Calculated properties

Cd3ZnO4 (I4mm, tetragonal); LDA (remark: doubtful: it includes the strain energy of another functional's geometry); enthalpy of formation -0.91 eV per atom
ZnMg6O7 (R-3m, rhombohedral), (11-20) in-plane biaxial strain of +1%; rigid-ion Morse (force field); average volume per atom 9.6 Å3/atom
GaInN2 (P3m1, trigonal); HSE06@PBE; theoretical minimum direct band gap 1.346 eV [experiment: In0.5Ga0.5N (alloy, wurtzite, P63mc): band gap 1.75 eV (film, 295 K, optical absorption)]
MoSSe, 2D form; r2SCAN; IP 5.83 eV
Au2Ni5 (C2/m, monoclinic), (001) in-plane biaxial strain of -3%; PBE; longest center-to-vertex distance in the Ni coordination polyhedron 2.800 angstrom; lattice strain perpendicular to the (001) planes 4.205 %
FePt4Ni3 (P4mm); LDA; total magnetic moment per atom 0.72 Bohr magnetons per atom
SnZnSSe (P4/mmm, tetragonal); PET-MAD-S 1.6 (machine-learned potential); average volume per atom 21.7 Å3/atom
GaP; PBE (remark: without LO-TO splitting); highest Γ-point phonon frequency 343 1/cm [experiment: highest zone-centre phonon 367 cm⁻¹ (zinc blende, Raman spectroscopy)]
In2SSe2 (P3m1, trigonal), 1.5 GPa; r2SCAN+D4; average volume per atom 24.0 Å3/atom
PdPt3Mo2 (Pmm2, orthorhombic), (001) in-plane biaxial strain of +2%; PBEsol; average volume per atom 15.2 Å3/atom
Ta4Ru2C3N3 (P-62m), on the lattice of Ta4Nb2C3N3; WC (remark: doubtful); density of electronic states g(E) within roughly 0.4 eV on either side of the Fermi level 0.562 states/eV per atom
GaAlMg14 (Amm2, orthorhombic); PBEsol; enthalpy of formation -0.01 eV per atom
ReSSe (P-6m2, hexagonal); PBE+D3(BJ); C33 72.56 GPa; C44 25.59 GPa
PbZn2Cd2GeO8 (Pmm2, orthorhombic); HSE06@PBE; theoretical energy band gap 1.48 eV
InAlN2 (P3m1); r2SCAN; transverse acoustic velocity v_T in polycrystalline form 3.796 km/s; Debye temperature from elastic constants 537.6 K
Hf4WC5 (R-3m, rhombohedral); SevenNet-0 (machine-learned potential); enthalpy of formation -0.81 eV per atom
BiSbAs2O10 (P-1, triclinic); HSE06@PBE; theoretical minimum direct band gap 2.425 eV
VSSe (P-6m2), spins ferromagnetic; HSEsol; largest atomic spin magnetic moment 1.185 Bohr magnetons
SiGe7 (P-43m), +2% biaxial strain in the (110) plane; GFN1-xTB (tight binding); average volume per atom 24.7 Å3/atom
BeHgS2 (R3m); PBE; average volume per atom 20.1 Å3/atom
BiNbBr8 (C2/m), +0.75% biaxial strain in the (001) plane; PBE+D3(BJ); longest center-to-vertex distance in the Bi coordination polyhedron 2.921 angstrom; lattice strain perpendicular to the (001) planes -0.513 %
Hf2SiC3 (Cm, monoclinic); PW91 (remark: doubtful: it includes the strain energy of another functional's geometry); enthalpy of formation 0.27 eV per atom
WCrO5 (P4/n, tetragonal); PBE+U; average volume per atom 13.0 Å3/atom
WMoS4 (P-6m2), +0.5% biaxial strain in the (0001) plane; GFN1-xTB (tight binding) (remark: doubtful: it relaxed to a cell whose proportions differ from the given one's by over 8%); average volume per atom 17.4 Å3/atom
MnO2 (I4/m, tetragonal), moments aligned ferromagnetically; r2SCAN; largest atomic spin magnetic moment 2.879 Bohr magnetons [experiment: MnO2 (P42/mnm): ordered moment 2.34 μB (for Mn)]
CuMg3Cl8, 2D form, biaxial in-plane strain ε = +1.6%; PBEsol; density of electronic states g(E) within roughly 0.2 eV on either side of the Fermi level 0.357 states/eV per atom; degree of spin polarisation around E_F -98.18 %; largest atomic spin magnetic moment 0.498 Bohr magnetons
trirutile Ta2FeO6, moments aligned ferromagnetically; HSE06; total magnetic moment per atom 0.44 Bohr magnetons per atom
GaInPAs (P3m1, trigonal); MACE-MPA-0 (machine-learned potential); enthalpy of formation -0.30 eV per atom
AlGaSc2O6 (R3, rhombohedral); PBEsol; static dielectric constant κ 17.0
PdNi3Si4 (Pm), +1.2% uniaxial strain along [001]; r2SCAN; longest center-to-vertex distance in the Ni coordination polyhedron 2.792 angstrom; strain averaged over the two transverse directions -0.402 %
PbSnSSe, 2D form, biaxial in-plane strain ε = -0.75%; HSE06@PBE (remark: doubtful); electron affinity 3.16 eV
Sb (Im-3m, cubic); PET-OMat-S (machine-learned potential); G_H 17.27 GPa; VRH Young's modulus 47.38 GPa; Poisson's ratio ν_H in the Hill approximation 0.372; polycrystalline longitudinal elastic wave velocity v_l 3.379 km/s; transverse acoustic velocity v_T in polycrystalline form 1.526 km/s; Debye temperature from elastic constants 170.2 K [experiment: Sb (R-3m): shear modulus 19 GPa, Young's modulus 77.9 GPa (298 K), Poisson's ratio 0.33 (293 K), longitudinal speed of sound 3.4 km/s (solid, probably near melting point), transverse speed of sound 1800 m/s, or 1.8 km/s (295 K), Debye temperature 211 K (low-temperature value)]